Computed values

With DFT (PBE), we obtain for Cr3Ge [Pm-3n] a heat of formation of -0.11 eV/atom.
With r2SCAN meta-GGA, we obtain for a 2D sheet of diantimony tritelluride (Sb2Te3) (+1% in-plane biaxial strain) an electron affinity χ of 4.40 eV.
With DFT-LDA, we obtain for rhombohedral silver chromium diselenide (AgCrSe2) [R3m] (spins antiparallel between neighbouring (10-10) planes) a theoretical band gap of 0.15 eV. When AgCrSe2 (ordered layered phase, R3m) is measured, the band gap is 0.5 eV (single crystal, optical conductivity from reflectivity).
Calculations on orthorhombic NbO5Ta [Immm] (pressurized to 1.5 GPa) with DFT-LDA yield a theoretical band gap of 1.73 eV.
With r2SCAN meta-GGA, we obtain for rhombohedral LiNaNb2O6 [R3] ((0001) plane strained biaxially by +2%) a theoretical direct gap Eg,dir of 3.491 eV.
Calculations on hexagonal CoHf5Sn3 [P6_3/mcm] with DFT (PBE) yield an a-axis lattice constant of 8.613 Å and a c-axis lattice parameter of 5.757 Å.
With TPSS, we obtain for tetragonal CrO6Pb2Ti [P4/mmm] a density of states within about 0.2 eV of the Fermi energy of 0.309 states/eV per atom, a near-EF spin polarization of 99.99 % and a max. atomic spin moment ms of 1.965 Bohr magnetons.
With DFT (PBEsol), we obtain for tetragonal BaO6SrW2 [P4/mmm] a V/N of 12.8 Å³/atom.
Calculations on orthorhombic As4Fe4KRb [Cmmm] with DFT (PBE) yield a density of 5.271 g/cc, an average nearest-neighbor distance of 2.567 Å, an a-axis lattice constant of 5.281 Å, a lattice constant b of 14.63 Å, a c-axis lattice parameter of 5.281 Å and an average distance from the K site to its 12 nearest neighbors of 3.555 Å.
With SevenNet-0 (machine-learned potential), we obtain for orthorhombic O4TaTi [Cmmm] ((100) plane strained biaxially by +1%) a V/N of 11.6 Å³/atom.
With DFT (PBEsol), we obtain for rhombohedral SeTeZn2 [R3m] a V/N of 25.2 Å³/atom.
Calculations on orthorhombic ScSi2Sn2Sr [Amm2] ((001) plane strained biaxially by -1.5%) with DFT (PBEsol) yield a V/N of 22.4 Å³/atom.